tetragonal Al8W (I4/mmm, #139), +2% biaxial strain in the (001) plane
functional: HSE06
calculated bandgap energy: 0.0 eV

rhombohedral Mn6STe5 (R3, #146), +1.6% uniaxial strain along [11-20]
functional: HISS
calculated bandgap energy: 2.0 eV

monoclinic ordered SnS0.5Se0.125Te0.375 (C2/m, #12), +1% uniaxial strain along [001]
functional: HSE06
calculated bandgap energy: 0.0 eV

orthorhombic-I ZrO2 (Pbca), +0.8% biaxial strain in the (001) plane
functional: HSE06
calculated bandgap energy: 5.3 eV
expt.: unstrained ZrO2 (phase not stated): band gap 5.8 eV (indirect)

triclinic C4H9NO2Se (P-1, #2)
functional: GW (G0W0@PBEsol)
calculated bandgap energy: 6.6 eV

tetragonal B2BaRh2 (I4/mmm, #139)
functional: WC
calculated bandgap energy: 0.0 eV

orthorhombic C6H6N2O2 (Pna21, #33), at 2 GPa
functional: HSE06+D3
calculated bandgap energy: 3.8 eV

L21 InMnPd2, +2% biaxial strain in the (001) plane
functional: SCAN+rVV10
calculated bandgap energy: 0.0 eV

monoclinic O10SSeSn2 (C2, #5), at 4.5 GPa
functional: TASK
calculated bandgap energy: 4.1 eV

rhombohedral Ag2BaGa (R-3m, #166)
functional: HSE06
calculated bandgap energy: 0.0 eV

monoclinic HgMg2Se2Te (Cm, #8)
functional: TPSSh
calculated bandgap energy: 1.9 eV

orthorhombic CuNdNi4 (Cmmm, #65), -1.5% biaxial strain in the (001) plane
functional: PBEsol
calculated bandgap energy: 0.0 eV

orthorhombic PtSiTa (Pnma, #62)
functional: HSE12
calculated bandgap energy: 0.0 eV

orthorhombic germanium monoselenide (GeSe) (Pmma, #51), on the lattice of GeS
functional: HSE06+D3(BJ)
calculated bandgap energy: 0.0 eV
expt.: unstrained GeSe (Pnma): band gap 1.2 eV (optical)

monoclinic ordered Sc0.25Ga0.5Al0.25N (Pm, #6), +6.75% shear strain between [100] and [010]
functional: GW (G0W0@PBE)
calculated bandgap energy: 3.7 eV

Hf2PtS2Se4 (Cm), +1% uniaxial strain along [001]
functional: HSE06+D3(BJ)
calculated bandgap energy: 1.5 eV